| formula | symmetry | system | functional | remark | result | measured |
|---|---|---|---|---|---|---|
| monoclinic Zn4S2SeTe | Pm | -2.4% biaxial strain parallel to (001), zero out-of-plane strain | DFT (PBEsol) | - | direction-averaged hole mass m_h (harmonic mean) 0.289 m_e; E_strain 12.94 meV per atom; mean biaxial stress (tension positive) -4.116 GPa | - |
| BaAl2TiO6 | R-3 | - | HLE16 | doubtful | direction-averaged hole mass m_h (harmonic mean) 2.722 m_e | - |
| KLuS2 | P63/mmc | - | DFT (PBEsol) | - | direction-averaged hole mass m_h (harmonic mean) 0.571 m_e; arithmetic mean of the Voigt and Reuss shear moduli 31.55 GPa; Young's modulus E in the Hill approximation 77.84 GPa; C11 97.25 GPa; C12 29.23 GPa | - |
| rhombohedral In4Ga2AlP7 | R3m | uniaxial strain ∥ [1-100]: +0.5% | DFT (PBEsol) | - | direction-averaged hole mass m_h (harmonic mean) 0.184 m_e; E_strain 0.169 meV per atom; axial stress under uniaxial loading (tensile positive) 0.501 GPa | - |
| 3R-copper aluminum dioxide | - | - | HSE06 hybrid DFT | doubtful | direction-averaged hole mass m_h (harmonic mean) 2.952 m_e | hole mass = 0.9 m_e (delafossite 3R, single crystal, in the basal plane, 300 K, ARPES) |
| orthorhombic CH4N2Se | Pnma | lattice parameters set to CH4N2S values | OFR2 | doubtful | direction-averaged hole mass m_h (harmonic mean) 1.097 m_e | - |
| orthorhombic Mg2Zn3SeSTe3 | C2221 | - | DFT (PBEsol) | - | direction-averaged hole mass m_h (harmonic mean) 0.312 m_e | - |
| monoclinic BaSrLaBiO6 | Cm | - | vdW-DF-C09 | - | direction-averaged hole mass m_h (harmonic mean) 1.756 m_e | - |